DFT results

Formula, Symmetry, Case, Theory, Remark, Result, measured
ordered In₀.₇₅Ga₀.₂₅N, No. 121, -, HSE06 hybrid DFT, -, calculated energy gap 0.93 eV, -
2H-TaS2, P63/mmc, "+3% uniaxial strain along [1-100], other dimensions held", HSE06+D3(BJ), -, calculated energy gap 0.00 eV, -
Sc3Hf2ZrIr6, C2/m, -, N12, doubtful: it includes the strain energy of another functional's geometry, formation energy per atom -0.93 eV per atom, -
Ba2SrMn2O8, R-3m, -, PBEsol+U, -, max. atomic spin moment ms 1.843 Bohr magnetons, -
LaPt₃, No. 221, -, rSCAN, doubtful, mean Fermi velocity ⟨vF⟩ 4.661 10⁵ m/s, -
MgCd2STe2, P3m1, -, PET-MAD-S 1.6 (machine-learned potential), -, V/N 30.9 Å3/atom, -
Na₂AgCuSe₂, No. 187, -, PET-OMat-S (machine-learned potential), -, softest optical mode frequency at q = 0 (negative if unstable) -33.30 cm^-1, -
Zr₂Cu₂GeSiSb₂, No. 115, -, HSE06 hybrid DFT, doubtful: it includes the strain energy of another functional's geometry, formation energy per atom -0.51 eV per atom, -
rock-salt ScS, -, uniaxial strain ε = +3.6% along [110], r2SCAN meta-GGA, -, D_calc 3.569 g cm⁻³; mean nearest-neighbour distance 2.599 Å; shortest bond length from S to its first coordination sphere 2.599 Å; maximum first-shell S–neighbour separation r_max 2.628 Å; ⟨ε⊥⟩ -1.038 %, "unstrained ScS (NaCl type, Fm-3m): density 3.66 g/cm³ (298 K)"
GaAl3BP5, R3m, +2% biaxial strain in the (0001) plane, HSE06 hybrid DFT, -, calculated energy gap 1.52 eV, -
Ca₂Zn₂SiGe, No. 187, -, WC, doubtful: it includes the strain energy of another functional's geometry, formation energy per atom -0.51 eV per atom, -
Pd₃FeAg₂, No. 123, -, HSE06 hybrid DFT, -, softest optical mode frequency at q = 0 (negative if unstable) 71.54 cm^-1, -
Ti₂TaAu, No. 40, -, BEEF-vdW, -, V/N 17.2 Å3/atom, -
CrGeF₆, No. 148, -, DFT (PBEsol), -, formation energy per atom -2.34 eV per atom, -
TaZr₂, No. 65, -, r2SCAN meta-GGA, -, calculated energy gap 0.00 eV, -
AgInTe₂, No. 121, -, vdW-DF-cx, -, "calculated direct gap Eg,dir 1.002 eV", "AgInTe2 (I-42d): smallest direct gap 1.12 eV (300 K, absorption)"
Ti4RhCu, Cmmm, -, HSE06 hybrid DFT, without LO-TO splitting, ω_max(Γ) 337 cm^-1, -
GaBr₂I, No. 194, "biaxially strained by -1.5% in the (11-20) plane, cell otherwise fixed", r2SCAN meta-GGA, -, mean high-frequency relative permittivity 4.870; long-wavelength refractive index n∞ averaged over polarisation directions 2.207, -
WSSe, P-3m1, -1.6% biaxial strain in the (0001) plane, r²SCAN+D3(BJ), -, calculated energy gap 1.02 eV, "WSSe (P3m1): optical gap 1.84 eV (film, 1 layer, photoluminescence band centre)"
α-Pt₂Si, -, uniaxial strain ε = +1% along [001], r2SCAN meta-GGA, -, unit-cell edge length a 3.931 Å; c-axis lattice parameter 6.020 Å; D_calc 14.93 g cm⁻³; mean nearest-neighbour distance 2.476 Å; shortest bond length from Pt to its first coordination sphere 2.476 Å; maximum first-shell Pt–neighbour separation r_max 3.010 Å, "unstrained Pt2Si (tetragonal, I4/mmm): a = 3.93, c = 5.91 Å; unstrained Pt2Si (α, ZrH2 type, I4/mmm): density 15.196 g/cm³ (at 34 at.% Si, X-ray density)"
Y₃LuCo₄, No. 8, -, DFT (PBEsol), -, density of states within about 0.4 eV of the Fermi energy 1.137 states/eV per atom; GH 33.18 GPa; aggregate Young's modulus Y (VRH) 87.55 GPa; frequency of the highest optical mode at Γ in the computed cell 266.4 cm^-1; energy relative to the composition-weighted average of YCo and LuCo in their Cmcm forms 2.533 meV/atom; Poisson's ratio (Voigt–Reuss–Hill average) 0.319, -
Sr₃Se₂Te, No. 164, -, PET-OMat-S+D3(BJ) (machine-learned potential), -, softest optical mode frequency at q = 0 (negative if unstable) 72.29 cm^-1, -
AgCu₄Al₃, No. 156, -, MACE-MPA-0 (machine-learned potential), -, GH 32.88 GPa; aggregate Young's modulus Y (VRH) 89.24 GPa; c11 151.0 GPa; c12 86.63 GPa; c13 74.64 GPa; c33 164.0 GPa, -
Ba₂YK₅S₆, No. 12, -, DD-r²SCANH, -, calculated energy gap 3.19 eV, -